compound & symmetry & case & functional & V/N [Å^3/atom] & expt. \\
\hline
La2WMoN6 & Pmm2 & at 10 GPa & GGA-PBE & 13 & - \\
MgGeO₃ & R32 & -1.6% biaxial strain in the (11-20) plane & MACE-MPA-0 (machine-learned potential) & 10 & unstrained MgGeO3 (C2/c): volume 10.88 Å³/atom (293 K, diffraction) \\
rubidium palladium telluride Rb₂Pd₃Te₄ & Fddd & - & GGA-PBE & 33 & - \\
AlBNP & P6̄m2 & - & PET-OMAD-S+D3(BJ) (machine-learned potential) & 14 & - \\
SnTiPbSrO₆ & Pmm2 & - & DFT-LDA & 13 & - \\
barium palladium oxide Ba₄PdO₆ & R3̄c & - & GGA-PBE & 18 & - \\
niobium phosphide NbP & I4₁md & -0.8% biaxial strain in the (100) plane & PET-OMat-S (machine-learned potential) & 16 & - \\
nickel silicide NiSi & Pmmn & - & GGA-PBEsol & 11 & NiSi (Pnma): volume 12.15 Å³/atom (diffraction) \\
delta′-NbN & P63/mmc & - & rSCAN & 11 & volume 10.55 Å³/atom (diffraction) \\
tantalum niobium selenide TaNb₃Se₈ & P2/m & +1.5% uniaxial strain along [100] & MACE-MPA-0 (machine-learned potential) & 23 & - \\
ZnNSe₃ & C2/m & - & PBE+D3(BJ) & 19 & - \\
Ba₃BPO₇ & P6₃mc & +1.5% uniaxial strain along [0001] & GGA-PBE & 17 & - \\
SnGe₃Te₄ & R3̄m & +0.8% biaxial strain in the (10-10) plane & GGA-PBE & 29 & - \\
YTiSi & P4/nmm & - & PBEsol+U & 20 & - \\
LiNbCl3 & P63/mmc & - & revPBE & 29 & - \\
gallium aluminum nitride GaAl₂N₃ & P3m1 & - & CHGNet 0.3.0 (machine-learned potential) & 11 & - \\
B1 PbTe & - & - & DFT-LDA & 32 & volume 29.18 Å³/atom (diffraction) \\
hafnium tin oxide HfSnO₄ & Pmma & - & r²SCAN+D3(BJ)-ATM & 20 & - \\
niobium tantalum carbide NbTa₅C₆ & P3̄m1 & - & GGA-PBEsol & 11 & - \\
rubidium tin fluoride Rb₂SnF₆ & P3̄ & - & GGA-PBE & 18 & - \\
ZnCd₆STe₆ & Cm & +0.5% biaxial strain in the (100) plane & Stillinger-Weber (force field) & 32 & - \\
LaAgTa2O7 & I-4m2 & +2% uniaxial strain along [110] & PET-MAD-S 1.6 (machine-learned potential) & 15 & - \\
hafnium titanium oxide Hf₃TiO₈ & Pm3̄m & - & r²SCAN & 10 & - \\
rock-salt TaC & Fm-3m & - & optB86b-vdW & 11 & volume 11.04 Å³/atom (diffraction) \\
Ta₃Si₃C₄Ge₂ & P3m1 & at 20 GPa & PET-MAD-S 1.6 (machine-learned potential) & 13 & - \\
PtCoGeSi & Pmc21 & - & SevenNet-l3i5 (machine-learned potential) & 14 & - \\
BaHfO2 & R3m & - & SevenNet-0 (machine-learned potential) & 21 & - \\
magnesium zinc titanium oxide MgZnTi₂O₆ & C2/c & - & SevenNet-l3i5 (machine-learned potential) & 13 & - \\
nickel silicide NiSi₂ & Fm3̄m & -3% uniaxial strain along [001] & GFN1-xTB (tight binding) & 15 & unstrained NiSi2 (Fm-3m): volume 13.17 Å³/atom (diffraction) \\
HgZn5SeTe5 & P3m1 & - & GGA-PBEsol & 28 & - \\
TaW intermetallic & Cmme & - & GGA-PBE & 17 & - \\
gallium scandium nitride GaScN₂ & R3̄m & - & GGA-PBEsol & 10 & - \\